Computed values

SrPd2SiAs [I4mm] by DFT-PBEsol -> compression modulus 102 GPa
LaTi2Zn [P4mm] by DFT-HSE06 -> compression modulus 76 GPa
hexagonal MgSc2B6 (magnesium scandium boride) [P6/mmm, hexagonal] by DFT-HSE06 -> compression modulus 186 GPa
monoclinic P2Se [P21/m, monoclinic] by rev-vdW-DF2 -> compression modulus 31 GPa
hexagonal W2Nb3C5 (tungsten niobium carbide) [P-6m2, hexagonal] by MACE-MPA-0 (machine-learned potential) -> compression modulus 362 GPa
tetragonal Zr-W-In compound Zr2WIn [P4/mmm, tetragonal] by DFT-PBEsol -> compression modulus 132 GPa
tetragonal InGa4P5 (indium gallium phosphide) [I-4, tetragonal] by GFN1-xTB (tight binding) -> compression modulus 72 GPa
tetragonal La-In-Al compound LaIn2Al [P4/mmm, tetragonal] by vdW-DF2 -> compression modulus 39 GPa
orthorhombic GeTiO4 [Cmmm, orthorhombic] by PET-OMAD-S (machine-learned potential) -> compression modulus 220 GPa
rhombohedral CaLaAsTe [R3m, rhombohedral] by PET-OMAD-S (machine-learned potential) -> compression modulus 43 GPa
orthorhombic CuIrGeS4 [Imma, orthorhombic] by PET-OMat-S (machine-learned potential) -> compression modulus 92 GPa
BaMoO4 [I41/amd] by PET-OMAD-S (machine-learned potential) -> compression modulus 54 GPa [experiment: BaMoO4 (scheelite, I41/a): bulk modulus 56 GPa (high-pressure synchrotron powder X-ray diffraction)]
rhombohedral Ag-Sn compound Ag5Sn [R32, rhombohedral] by DFT-PBEsol -> compression modulus 108 GPa
cubic Nb-Pt compound NbPt2 [Fd-3m, cubic] by MACE-MPA-0 (machine-learned potential) -> compression modulus 214 GPa
Nb3Mn [Cmmm] by PET-OMat-S (machine-learned potential) -> compression modulus 168 GPa
hexagonal Rh-Cu compound RhCu2 [P-62m, hexagonal] by DFT-PBEsol -> compression modulus 194 GPa